Calculated properties

formula  symmetry  case  method  remark  result  expt.
Cu4V  C2/m, #12  -  DFT-PBEsol  not the ground state  ΔEf 0.1 eV/atom  -
NbTaGe  Fmmm, #69  uniaxial strain ε = +2% along [001]  DFT-PBEsol  without LO-TO splitting  maximum zone-center phonon frequency (no LO-TO splitting) 305 cm^-1  -
Al5Ir4W  P4/mmm, #123  -  DFT-PBEsol  -  lowest ω_opt(Γ) (< 0 if imaginary) 66.21 cm^-1  -
Sn2P2Te5  P-3m1  -  rVV10  -  lowest ω_opt(Γ) (< 0 if imaginary) -95.70 cm^-1  -
1T-niobium ditelluride  -  uniaxial strain ε = +1.5% along [11-20]  rVV10  -  lowest ω_opt(Γ) (< 0 if imaginary) 103.2 cm^-1  -
BiPtTe  Pmn21, #31  -  DFT-PBEsol  -  theoretical VBM–CBM gap 0.0 eV  BiPtTe (pyrite type): band gap = 0 eV (a metal, no gap)
PbGe4C  I-4m2, #119  at 3 gigapascals  DFT-r2SCAN  -  theoretical VBM–CBM gap 0.0 eV  -
GaNi4Ge3  Im-3m, #229  -  PET-OMat-S (machine-learned potential)  -  longitudinal sound velocity vl (polycrystalline) 4.152 km/s; vt (polycrystal) 1.169 km/s; Debye temperature derived from elastic moduli 169.5 K  -
beta-gallium(II) sulfide  P63/mmc, #194  -  DD-r2SCANH  -  theoretical VBM–CBM gap 2.7 eV  band gap = 2.59 eV (beta polytype, hexagonal, 77 K)
Rb4HCl3  Cmmm, #65  at 8 gigapascals  DFT-r2SCAN  without LO-TO splitting  maximum zone-center phonon frequency (no LO-TO splitting) 746 cm^-1  -
L10 PtNi  -  -  DFT-r2SCAN  -  lattice parameter a 2.708 Å; cell parameter along the c axis 3.575 Å; mass per unit volume 16.07 g/cm3; mean nearest-neighbor separation 2.620 Å; Ni–neighbour distance averaged over the 12 closest atoms 2.649 Å  -
WNbTiN3  P-6, #174  -  MS-B86bl  -  volume 10 Å³ per atom  -
AlGaSrS4  P4/nbm, #125  -  r2SCAN0  -  theoretical VBM–CBM gap 4.8 eV  -
ordered Mg0.25Zn0.75Se  Pmm2, #25  -  DFT-HSE06  -  theoretical VBM–CBM gap 2.7 eV  -
RbK3Na4S4  I4mm  -  DFT-r2SCAN  -  ΔEf -1.3 eV/atom  -
BiNa5F8  C2/m, #12  -  DFT-PBEsol  doubtful: it relaxed to a cell whose proportions differ from the given one's by over 8%  K0 33 GPa  -
indium(III) arsenide  I4/m, #87  -  DFT-HSE06  -  theoretical VBM–CBM gap 0.0 eV  InAs (zincblende, F-43m): band gap = 0.36 eV (300 K, direct)
beryllium telluride  P42/mnm, #136  uniaxial strain ε = +1% along [110]  SevenNet-l3i5 (machine-learned potential)  -  strain energy Es 0.243 meV per atom; uniaxial stress (+ tensile, − compressive) 0.326 GPa  -
ScCo4Zn  F-43m  +3% uniaxial strain along [111]  r2SCAN+rVV10  -  electronic density of states near the Fermi level (within about 0.2 eV) 0.914 states/eV per atom; spin polarization near the Fermi level -51.94 %; max. atomic spin moment ms 1.759 Bohr magnetons; strain energy Es 4.912 meV per atom; uniaxial stress (+ tensile, − compressive) 4.412 GPa  -
Fr2Ag3Cl5  C2/m  -  DFT-PBEsol  doubtful  directional harmonic mean hole mass ⟨1/mh*⟩⁻¹ 1.504 m₀  -
AlCo3V2  P4/mmm, #123  -  DFT-HSE06  -  elastic stiffness constant C13 103.7 GPa; elastic stiffness constant C33 253.6 GPa; elastic stiffness constant C44 77.70 GPa; max. atomic spin moment ms 1.862 Bohr magnetons; Poisson's ratio νH in the Hill approximation 0.265; longitudinal sound velocity vl (polycrystalline) 6.369 km/s  -
Cu2Sn3Al  Fmm2, #42  -3.6% strain along [010], no Poisson relaxation  revTPSS  -  electronic density of states near the Fermi level (within about 0.2 eV) 0.348 states/eV per atom  -
CaSrS2O8  R-3, #148  -  DFT-r2SCAN  -  ΔEf -2.4 eV/atom  -
TlCs2Cl5  I4mm, #107  -  DFT-r2SCAN  -  mass per unit volume 3.612 g/cm3; mean nearest-neighbor separation 2.806 Å; lattice parameter a 7.782 Å; cell parameter along the c axis 9.830 Å; ⟨dNN⟩ (Tl site, 5-fold coordination) 2.540 Å  -
ordered Al0.75Ga0.25O  P1, #1  -  GW (G₀W₀@HSE06)  -  theoretical VBM–CBM gap 4.5 eV  -
CdCaOTe  P63mc, #186  -  DFT-r2SCAN  -  theoretical Eg (direct) 1.050 eV  -
Ti2Ge  Fmmm, #69  -  DFT-r2SCAN  -  electronic density of states near the Fermi level (within about 0.4 eV) 0.932 states/eV per atom; highest Γ-point phonon frequency of the simulation cell 354.0 cm^-1  -
CuK4RbO2S  P4/mmm, #123  -  DD-r2SCANH  -  theoretical Eg (direct) 4.330 eV  -
CdLi2I4  I-42m, #121  -  DFT-HSE06  -  volume 38 Å³ per atom  -
Ga2B2As3Sb  R3m, #160  -  HSEsol  -  volume 19 Å³ per atom  -
Zn2RhGd3  P4/mmm, #123  -  DFT-HSE06  -  elastic stiffness constant C13 51.04 GPa; elastic stiffness constant C33 89.51 GPa; elastic stiffness constant C44 26.67 GPa; max. atomic spin moment ms 7.397 Bohr magnetons; Poisson's ratio νH in the Hill approximation 0.406; longitudinal sound velocity vl (polycrystalline) 3.188 km/s  -
iron diboride  P63/mmc, #194  -  DFT-HSE06  without LO-TO splitting  maximum zone-center phonon frequency (no LO-TO splitting) 773 cm^-1  -